Computed values

Task: estimate the r²SCAN result for hexagonal Al3La3PdSi2 (P-62m).
Answer: formation energy -0.73 eV per atom

Task: estimate the r²SCAN result for hexagonal CuPtW (P-6m2).
Answer: volume 14.1 Å³ per atom

Task: estimate the DFT-LDA result for Fe3Al2Si (P4/mmm) (remark: doubtful: it includes the strain energy of another functional's geometry).
Answer: formation energy -0.51 eV per atom

Task: estimate the optB86b-vdW result for Fe2CoIr6 (P-31m).
Answer: volume 13.4 Å³ per atom

In the lab, Al (Fm-3m) shows a volume of 16.41 Å³/atom (diffraction).
Q: What does PET-MAD-S 1.6 (machine-learned potential) give for cubic aluminum (Fm-3m)?
A: The volume is 15.9 Å³ per atom.

Q: What does GGA-PBEsol give for orthorhombic C2HfN2Zr3 (Cmmm)?
A: The resistivity at 300 K is 12.7 μΩ cm.

Q: What does rev-vdW-DF2 give for trigonal C3HfTi2 (P3m1)?
A: The mean electron effective mass is 0.54 electron masses.

Q: What does BEEF-vdW give for tetragonal CaH4KRb (I4mm) ([001], [100] shear strain component = +5.4%)?
A: The energy relative to the unstrained cell is 2.328 meV/atom and the shear stress is 0.646 GPa.

Q: What does HSE give for Ag2CO3 (P21/m) (-0.75% biaxial strain in the (010) plane)?
A: The computed smallest direct gap is 2.781 eV, the energy relative to the unstrained cell is 0.282 meV/atom and the mean in-plane stress, positive in tension is -0.478 GPa.

Q: What does SevenNet-l3i5 (machine-learned potential) give for orthorhombic CsF4PdRb (Pmmm)?
A: The lowest optical phonon at the zone centre (negative if imaginary) is 47.73 cm⁻¹.

Q: What does r²SCAN give for orthorhombic BiLa2Sb2 (Immm)?
A: The density of states within about 0.2 eV of the Fermi level is 0.513 states/eV per atom, the shear modulus (Hill average) is 27.02 GPa, the Young's modulus (Hill average) is 69.85 GPa, the Poisson's ratio (Hill average) is 0.292, the longitudinal speed of sound in a polycrystal is 3.498 km/s and the transverse speed of sound in a polycrystal is 1.894 km/s.

Task: estimate the HISS result for trigonal LaRb2S4Sc (P-3m1) (constrained to the Rb2YScS4 lattice).
Answer: computed band gap 3.20 eV